Calculated properties

Within HSE06, Cd2Zn3Al (R-3m, No. 166) is found to have a calculated band gap of 0.00 eV.

RbAg3Te2 (P-3m1) was studied in optPBE-vdW (remark: doubtful: it relaxed to a cell whose proportions differ from the given one's by over 8%), where its calculated band gap equals 1.77 eV.

Ba4PbO5 (I4) (+2% biaxial strain in the (001) plane) was studied in HSE06, where its calculated band gap equals 3.50 eV.

Within PBEsol, Ta3W (P2/m) is found to have a calculated band gap of 0.00 eV.

In5Al2As4P3 (R3m, No. 160) was studied in HSE06, where its calculated band gap equals 1.05 eV.

Within BLYP, Na2LiTaO4 (Cm, No. 8) is found to have a calculated band gap of 2.67 eV.

disodium oxide (Fm-3m, No. 225) was studied in HSE06, where its calculated band gap equals 3.50 eV.

Within r²SCAN+D3(BJ), Rb2CdF2Br2 (I4/mmm, No. 139) (fixed Rb2CdF2Cl2 cell) is found to have a calculated band gap of 3.98 eV.

ZrRuTe (F-43m, No. 216) (uniaxial [111] strain of +1.6%) was studied in DSH, where its calculated band gap equals 1.43 eV.

MgCdSe2 (R3m, No. 160) (fixed MgZnSe2 cell) was studied in DD-PBE0+SOC, where its calculated band gap equals 2.75 eV.

TiSSe (Pnma, No. 62) (fixed ZrSSe cell) was studied in GW (G₀W₀@r²SCAN), where its calculated band gap equals 1.27 eV.

Within HSE12, LaCoNiP2 (I-4m2) (+2% biaxial strain in the (001) plane) (remark: doubtful: it relaxed to a cell whose proportions differ from the given one's by over 8%) is found to have a calculated band gap of 0.00 eV.

Within HLE17, GaPSe4 (P-42c, No. 112) (under 1.5 GPa pressure) is found to have a calculated band gap of 1.72 eV.

ScBiO3 (Cc, No. 9) was studied in LDA, where its calculated band gap equals 2.49 eV.

Within r2SCAN, CoSnO2 (P63/mmc, No. 194) is found to have a calculated band gap of 0.00 eV.

AlB2-type magnesium diboride (uniaxial [11-20] strain of +3%) was studied in LDA, where its calculated band gap equals 0.00 eV. In the lab, unstrained MgB2 (P6/mmm) shows a band gap of 0 eV (a metal, no gap).

CsPbBiBr6 (P312, No. 149) was studied in TASK, where its calculated band gap equals 4.47 eV.

Zr4MgSn (I422, No. 97) was studied in HSE06, where its calculated band gap equals 0.00 eV.

YPtAuAg (I-4m2, No. 119) (uniaxial [001] strain of +0.5%) was studied in HSE06, where its calculated band gap equals 0.00 eV.

Within HSE06, barium trisulfide (P-421m, No. 113) ((001) biaxial strain, ε∥ = +1.5%, ε⊥ = 0) is found to have a calculated band gap of 2.50 eV. In the lab, BaS3 (P-421m) shows a band gap of 2.6 eV (film, 295 K, optical transmission).

Ca2ICl3 (Cm, No. 8) was studied in GW (G₀W₀@PBEsol), where its calculated band gap equals 6.65 eV.

Within HSE06, SnHgS2 (R3m, No. 160) is found to have a calculated band gap of 1.15 eV.

orthorhombic nickel germanide (Pnma, No. 62) (under biaxial strain of -3% in the (001) plane) was studied in WC, where its calculated band gap equals 0.00 eV.

alpha-arsenic(III) selenide (under biaxial strain of +2.25% in the (010) plane) was studied in LDA, where its calculated band gap equals 1.20 eV. Experimentally, unstrained As2Se3 (P21/c) has a band gap of 1.85 eV.

Within HSE06, CdSnBiSb (I212121, No. 24) is found to have a calculated band gap of 0.00 eV.

PbMg3SeTe3 (Pmm2, No. 25) was studied in DD-r²SCANH, where its calculated band gap equals 2.36 eV.

Within r²SCAN+D3(BJ), copper zinc tin sulfide (P-42m, No. 111) is found to have a calculated band gap of 0.21 eV.

ZrTiVS6 (P3m1, No. 156) was studied in r2SCAN, where its calculated band gap equals 0.00 eV.

silicon dioxide (C2221, No. 20) (uniaxial [001] strain of +1.5%) was studied in PBEsol, where its calculated band gap equals 5.54 eV. As measured, unstrained SiO2 (amorphous, fused silica) has a band gap of 8.9 eV.

Within HSE06, Ti3C (R-3c, No. 167) (fixed Ti3O cell) is found to have a calculated band gap of 0.00 eV.

Within sX-LDA, CdSnAsSb (Cc) is found to have a calculated band gap of 0.00 eV.

Within r2SCAN, ZrVN2 (Pmma) (on the lattice of ZrTiN2) is found to have a calculated band gap of 0.00 eV.